{"compound": "Zr2V3Mn", "space_group": "R-3m", "method": "GGA-PBE", "volume [Å³/atom]": 16.0}
{"compound": "NH4SF3", "space_group": "C2/m", "method": "r2SCAN+D4", "volume [Å³/atom]": 13.2}
{"compound": "LiMgVF7", "space_group": "C2", "method": "r2SCAN+U", "volume [Å³/atom]": 11.0}
{"compound": "LuZnAl", "space_group": "Imma", "method": "GGA-PBE", "volume [Å³/atom]": 18.9}
{"compound": "Ca4U2O9", "space_group": "Cc", "method": "r2SCAN meta-GGA", "volume [Å³/atom]": 14.8}
{"compound": "SrSnS2", "space_group": "Pc", "method": "vdW-DF-cx", "volume [Å³/atom]": 26.1}
{"compound": "AlCr(BO3)2", "space_group": "R-3", "method": "HSE06 hybrid DFT", "volume [Å³/atom]": 8.2}
{"compound": "CsLiCd3Te4", "space_group": "R3m", "method": "r2SCAN+rVV10", "volume [Å³/atom]": 34.7}
{"compound": "RbV2HSe2", "space_group": "P4/mmm", "method": "r2SCAN meta-GGA", "volume [Å³/atom]": 20.1}
{"compound": "K2Mn3S4", "space_group": "C222", "method": "GGA-PBE", "volume [Å³/atom]": 22.7}
{"compound": "SiO(SO4)", "space_group": "C2/c", "method": "GGA-PBE", "volume [Å³/atom]": 10.5}
{"compound": "Bi2O2(SeO3)", "space_group": "Cmc21", "method": "r2SCAN+rVV10", "volume [Å³/atom]": 15.2, "experiment": "Bi2O2(SeO3) (Aem2): volume = 15.91 Å³/atom (293 K, diffraction)"}
{"compound": "K2LuInBr6", "space_group": "Pc", "method": "r2SCAN+rVV10", "volume [Å³/atom]": 33.7}
{"compound": "RhC4N3", "space_group": "Fmmm", "method": "r2SCAN+rVV10", "volume [Å³/atom]": 13.9}
{"compound": "Cs2AgNbSe4", "space_group": "Fddd", "method": "HSE06 hybrid DFT", "volume [Å³/atom]": 36.8, "experiment": "volume = 34.89 Å³/atom (diffraction)"}
{"compound": "Cu2ZrCl6", "space_group": "R-3", "method": "HSE06+D3", "volume [Å³/atom]": 22.5}
{"compound": "YZnPO", "space_group": "R-3m", "method": "r2SCAN meta-GGA", "volume [Å³/atom]": 16.4}
{"compound": "CsTlPo", "space_group": "P-43m", "method": "GGA-PBE", "volume [Å³/atom]": 49.8}
{"compound": "Rb2Bi2TiS6", "space_group": "P-31m", "method": "r2SCAN+rVV10", "volume [Å³/atom]": 27.5}
{"compound": "LiBe(SO4)F", "space_group": "P21", "method": "r2SCAN meta-GGA", "volume [Å³/atom]": 11.6}
{"compound": "UCo2Be2", "space_group": "I4/mmm", "method": "GGA-PBE", "volume [Å³/atom]": 12.4}
{"compound": "TiGeSe3", "space_group": "Pnma", "method": "r2SCAN+D4", "volume [Å³/atom]": 24.0}
{"compound": "SrGd2Fe2O7", "space_group": "P42/mnm", "method": "HSE06 hybrid DFT", "volume [Å³/atom]": 12.5}
{"compound": "KCaH3", "space_group": "Pm-3m", "method": "r2SCAN meta-GGA", "volume [Å³/atom]": 17.7}
{"compound": "CaYTl", "space_group": "P63/mmc", "method": "r2SCAN meta-GGA", "volume [Å³/atom]": 29.3}
{"compound": "Li2AuBi", "space_group": "P63/mmc", "method": "r2SCAN meta-GGA", "volume [Å³/atom]": 21.7, "experiment": "Li2AuBi (F-43m): volume = 18.38 Å³/atom (diffraction)"}
{"compound": "LiYTe2", "space_group": "I-42d", "method": "HSEsol", "volume [Å³/atom]": 35.9}
{"compound": "IrTcI4Cl2", "space_group": "C2/m", "method": "r2SCAN+rVV10", "volume [Å³/atom]": 30.9}
{"compound": "indium fluoride (InF3)", "space_group": "R-3c", "method": "GGA-PBE", "volume [Å³/atom]": 16.4, "experiment": "volume = 15.19 Å³/atom (diffraction)"}
{"compound": "SrAcVTcO6", "space_group": "P21/m", "method": "r2SCAN meta-GGA", "volume [Å³/atom]": 12.4}
{"compound": "CaMnGe", "space_group": "P-62m", "method": "r2SCAN meta-GGA", "volume [Å³/atom]": 21.0, "experiment": "CaMnGe (P4/nmm): volume = 21.53 Å³/atom (diffraction)"}
{"compound": "NaCo3F8", "space_group": "P-1", "method": "r2SCAN+U", "volume [Å³/atom]": 12.0}